DFT results

crystal	symmetry	system	functional	remark	result	expt.
ScHfNb2C4	R3m	-	r2SCAN meta-GGA	-	heat of formation -0.8 eV/atom	-
Fe7Ni5	Cmmm, no. 65	Al in an interstitial position (Al_i)	r2SCAN meta-GGA	with one Fe atom pushed out of its site, with the framework broken	binding energy of a single interstitial Al atom -2.52 eV	-
Ag2CdSiSe3S	Cm, no. 8	-	r2SCAN+rVV10	-	bulk modulus 55 GPa	-
CaSc4Rh5	P4/mmm	-	r2SCAN meta-GGA	-	bulk modulus 126 GPa	-
NbV3Se8	P-6m2	-	r2SCAN+rVV10	-	calculated energy band gap 0.0 eV	-
(10-13) LaPd5 surface	P6/mmm, no. 191	-	r2SCAN meta-GGA	-	electron work function 4.2 eV	-
Sc4HfN4	R-3m, no. 166	-	DFT-LDA	-	bulk modulus 174 GPa	-
Gd2Sn2O7	Fd-3m, no. 227	-	HSE06 hybrid DFT	-	calculated E_g (direct) 4.59 eV; volumetric mass density 7.70 g cm⁻³; signed distance to the hull of all other phases (positive above) -85 meV/atom	band gap 4.9 eV (experimental value quoted from Pei et al.)
GeS2	P63mc	-	G₀W₀@r2SCAN	-	calculated E_g^QP (G₀W₀) 1.34 eV	GeS2 (amorphous, glass): optical gap 3.2 eV (approximate)
(111) Zr3Ge surface	P42/n, no. 86	-	r2SCAN+rVV10	-	E_surf 2.1 J m-2	-
Li4NiFe3(PO4)4	Pm, no. 6	-	r2SCAN+U	-	bulk modulus 102 GPa	-
olivine-type Mn2GeSe4	-	-	r2SCAN+rVV10	-	volumetric mass density 5.13 g cm⁻³; signed distance to the hull of all other phases (positive above) 0 meV/atom; atomisation energy per atom 3.77 eV/atom	Mn2GeSe4 (orthorhombic): density 5.062 g/cm³ (X-ray density from lattice parameters)